Crystal & Space group & System & lab value & Theory & Remark & Valence band maximum below the vacuum level [eV] \\
\hline
alpha-SnS & - & (010) face, 8.1 Å film & SnS (Pnma): ionisation energy = 4.71 eV (single crystal, 300 K, XPS) & r2SCAN & - & 5.3 \\
InAlAsSb & R3m & (11-20) surface, 4.3 Å film & - & PBEsol & - & 5.2 \\
α-NaS & - & (10-10) face, 11.1 Å film & - & HSE06@PBE & - & 4.5 \\
Sc₂InN₃ & C2/m & (100) face, 9.5 Å film & - & LDA & - & 4.5 \\
Sr₂TiSnO₆ & I4/m & (100) face, 11.2 Å film & - & PBEsol & - & 6.3 \\
InGaAsSb & R3m & (11-20) face, 6.6 Å film & - & RPBE & - & 4.7 \\
YAlO3 & - & (11-20) film, about 11 Å thick (on the ordered crystal's own axes) & - & PBE & - & 6.5 \\
zinc-blende SiGe & F-43m & (110) surface, 9.9 Å film, hydrogen-capped & - & PBE & - & 4.5 \\
SnPtS₄ & C2/m & two-dimensional (2D) nanosheet, 2 layers & - & HSE06@PBE & - & 6.6 \\
galena (PbS) & Fm-3m & (001) face, 12.0 Å film & PbS (Fm-3m): ionisation energy = 5 eV (photoemission threshold) & PBE & - & 4.5 \\
CsInO₂ & P6₃/mmc & (11-20) face, 5.1 Å film & - & LAK & - & 4.0 \\
MgCdCl4 & C2/m & sheet, 2 layers & - & LDA & - & 8.2 \\
greenockite (CdS) & - & (11-20) face, 8.4 Å film & CdS (P63mc): ionisation energy = 7.26 eV (photoemission) & PBE & - & 6.1 \\
B₃N₂P & Imm2 & (100) face, 4.1 Å film & - & LDA & - & 6.1 \\
WS₂ & - & Te_S in a sheet, 1 in 24 & - & PBEsol & doubtful & 5.7 \\
t-ZrO₂ & - & (100) face, 3.6 Å film & - & PBE & - & 6.2 \\